Computed values

[r2SCAN] RbIn5S8 (C2/m, no. 12): dE_g/dP = 71.2 meV/GPa, computed dE_g/d ln V = -3.07 eV, computed slope of the minimum direct gap vs. ln(V/V0) = -4.94 eV, bulk modulus of elasticity = 43.1 GPa
[r2SCAN] NiFeSe4 (P21/c, no. 14): dE_g/dP = -58.7 meV/GPa, computed dE_g/d ln V = 5.32 eV, computed slope of the minimum direct gap vs. ln(V/V0) = 5.46 eV, d(log moment)/d(log volume) = 1.78, bulk modulus of elasticity = 90.6 GPa
[r2SCAN] BaVN2 (Cmce): dE_g/dP = 12.9 meV/GPa, computed dE_g/d ln V = -1.20 eV, computed slope of the minimum direct gap vs. ln(V/V0) = 0.93 eV, bulk modulus of elasticity = 92.9 GPa
[r2SCAN] Rb3AuPb4 (Pmmn): dE_g/dP = -71.0 meV/GPa, computed dE_g/d ln V = 0.96 eV, computed slope of the minimum direct gap vs. ln(V/V0) = 2.36 eV, bulk modulus of elasticity = 13.5 GPa
[r2SCAN+rVV10] CdSnAsP (I212121, no. 24): dE_g/dP = 73.6 meV/GPa, computed dE_g/d ln V = -4.59 eV, computed slope of the minimum direct gap vs. ln(V/V0) = -4.59 eV, bulk modulus of elasticity = 62.4 GPa
[r2SCAN] Lu2O3 (lutetium oxide) (Ia-3, no. 206): dE_g/dP = 14.6 meV/GPa, computed dE_g/d ln V = -2.40 eV, computed slope of the minimum direct gap vs. ln(V/V0) = -2.40 eV, bulk modulus of elasticity = 164 GPa; vs expt.: bulk modulus 144 GPa (powder, equation of state)
[r2SCAN] Ba2PdPtO6 (P-3m1, no. 164): dE_g/dP = 1.6 meV/GPa, computed dE_g/d ln V = -0.14 eV, computed slope of the minimum direct gap vs. ln(V/V0) = -0.40 eV, bulk modulus of elasticity = 83.7 GPa
[r2SCAN+rVV10] CH4Co2O7P2 (C2/c, no. 15): dE_g/dP = -12.5 meV/GPa, computed dE_g/d ln V = 1.02 eV, computed slope of the minimum direct gap vs. ln(V/V0) = 1.02 eV, d(log moment)/d(log volume) = 0.02, bulk modulus of elasticity = 81.5 GPa
[r2SCAN] cordierite (Mg2Al4Si5O18): dE_g/dP = 30.8 meV/GPa, computed dE_g/d ln V = -4.08 eV, computed slope of the minimum direct gap vs. ln(V/V0) = -4.08 eV, bulk modulus of elasticity = 133 GPa; vs expt.: Mg2Al4Si5O18 (cordierite): bulk modulus 117 GPa (ceramic, derived from measured Young's and shear moduli, 97% dense, resonance)
[r2SCAN] K2NiF4-type Rb2MgF4 (I4/mmm): dE_g/dP = 140 meV/GPa, computed dE_g/d ln V = -6.59 eV, computed slope of the minimum direct gap vs. ln(V/V0) = -6.64 eV, bulk modulus of elasticity = 47.1 GPa
[r2SCAN] ZnAlF5 (C2/c): dE_g/dP = 72.6 meV/GPa, computed dE_g/d ln V = -4.91 eV, bulk modulus of elasticity = 67.7 GPa
[r2SCAN+rVV10] C4H8CdCl2N8 (P21/c, no. 14): dE_g/dP = 18.4 meV/GPa, computed dE_g/d ln V = -0.33 eV, computed slope of the minimum direct gap vs. ln(V/V0) = -0.76 eV, bulk modulus of elasticity = 17.7 GPa